First-principles data

DFT (PBE) gives rocksalt LiI (at 2 GPa) a calculated band gap of 4.36 eV. Experimentally, LiI (rock salt, Fm-3m) at ambient pressure has a band gap of 6.1 eV (mostly low-temperature values).

DFT (PBE) predicts that RuNi3GeSi3 in Pm has a calculated band gap of 0.00 eV.

GW (G0W0@PBE) gives SiGe in P-6m2 (+0.8% biaxial strain in the (0001) plane) a calculated band gap of 0.85 eV. In experiments on Si0.5Ge0.5 (alloy, amorphous), the optical gap is 1.43 eV (film, hydrogenated a-Si,Ge:H, about 50 at.% Ge, magnetron sputtered, Tauc plot).

HSE03 predicts that Rb2TiF6 in P-3m1 (on the lattice of Rb2HfF6) has a calculated band gap of 6.59 eV.

DFT (PBE) predicts that K5AgSe3 in P-62m, hexagonal has a calculated band gap of 1.09 eV.

HSE06@PBE predicts that GeSi5N8 in Pm, monoclinic (+2% biaxial strain in the (001) plane) has a calculated band gap of 5.24 eV.

GW (G0W0@PBE) predicts that InAlN2 in R-3m, rhombohedral has a calculated band gap of 2.91 eV. When Al0.5In0.5N (alloy, wurtzite, P63mc) is measured, the optical gap is 2.56 eV (film, sputtered on sapphire, degenerate n-type 10^20-10^21 cm-3, Burstein-Moss shifted).

DFT (PBE) predicts that AlWMo in Imm2, orthorhombic (at 16 GPa) has a calculated band gap of 0.00 eV.

HSE06@PBE gives a 2D slab of MoSTe (-2% biaxial strain in its plane) a calculated band gap of 1.73 eV.

DFT (PBE) predicts that SiC in P6_3/mmc, hexagonal has a calculated band gap of 1.05 eV. In the lab, SiC (3C) shows a band gap of 2.3 eV (indirect; same value listed for 0 K and room temperature).

HSE06@PBE gives Mg7PbSe6Te2 in Amm2, orthorhombic (+2.4% uniaxial strain along [001]) a calculated band gap of 2.37 eV.

HSE06@PBE predicts that Ag2TaNbO6 in R3 (+2% biaxial strain in the (0001) plane, other dimensions held) has a calculated band gap of 3.95 eV.

hybrid DFT (HSE06) predicts that Pb2TiZrO6 in P4/mmm, tetragonal has a calculated band gap of 3.34 eV.

mBJ gives YScO3 in P6_3/mmc, hexagonal a calculated band gap of 4.64 eV. Experiment gives YScO3 (amorphous) a band gap of 6.0 eV (film).

DFT (r2SCAN) gives InF3 in Pm-3m (-1.2% biaxial strain in the (001) plane) a calculated band gap of 5.00 eV. Experiment gives unstrained InF3 (R-3c) a band gap of 8.2 eV.

r2SCAN+D3(BJ) predicts that K2NaGaAs2 in Ibam, orthorhombic has a calculated band gap of 1.54 eV.

HSEsol predicts that LaCuOS in P4/nmm, tetragonal (+3% uniaxial strain along [110], other dimensions held) has a calculated band gap of 2.81 eV. As measured, unstrained LaCuOS (tetragonal layered LaCuOS-type, P4/nmm) has a band gap of 3.14 eV (powder, optical absorption edge).

r2SCAN+D3(BJ)-ATM gives SnPtSe4 in C2/m a calculated band gap of 0.00 eV.

PBE0@PBE gives Al3B5N8 in Pmm2, orthorhombic (at 6 GPa) a calculated band gap of 4.81 eV.

DFT (PBE) predicts that TaNb3O8 in Cmmm (-1% biaxial strain in the (001) plane) has a calculated band gap of 0.00 eV.

DFT (PBE) gives TaCu5 in P6_322, hexagonal a calculated band gap of 0.00 eV.

PBEsol0 predicts that Ge3Si5 in Amm2, orthorhombic (+4.5% biaxial strain in the (001) plane, other dimensions held) has a calculated band gap of 1.35 eV.

HSE06@PBE predicts that PbCaHf2O6 in P4/mmm, tetragonal has a calculated band gap of 4.45 eV.

GFN1-xTB (tight binding) gives WMoS4 in P-6m2, hexagonal (+2% biaxial strain in the (0001) plane, other dimensions held) (remark: doubtful: it relaxed to a cell whose proportions differ from the given one's by over 8%) a calculated band gap of 0.55 eV. In experiments on unstrained WMoS4 (alloy, P63/mmc), the band gap is 1.4 eV (photoluminescence at ambient conditions).

DFT (r2SCAN) gives TaNbCN in P4/mmm (+2.4% biaxial strain in the (001) plane) a calculated band gap of 0.00 eV.

HSE06@PBE gives KSrHfBiO6 in F-43m, cubic (+1.5% biaxial strain in the (001) plane) a calculated band gap of 3.07 eV.

PBE0@PBE gives HfNBr in Pmmn, orthorhombic (at 2 GPa) a calculated band gap of 3.98 eV.

HSE06@PBE predicts that In2GeSiO7 in Cm (-1.5% biaxial strain in the (100) plane) has a calculated band gap of 4.04 eV.

DFT-LDA predicts that SnMoS4 in P-6m2 (-1% biaxial strain in the (0001) plane) (remark: doubtful: the gap is so narrow that the bands may be crossed or inverted) has a calculated band gap of 0.03 eV.

DFT (PBE) gives beta-CsPbI3 (-1% biaxial strain in the (001) plane) a calculated band gap of 1.53 eV.

DFT (r2SCAN) gives Pb4SeSTe2 in P4/mmm, tetragonal (+3% shear strain between [001] and [110]) a calculated band gap of 0.27 eV.

HSEsol predicts that As2S3 in R-3m, rhombohedral has a calculated band gap of 1.10 eV. In the lab, As2S3 (amorphous) shows an optical gap of 2.5 eV (absorption energy).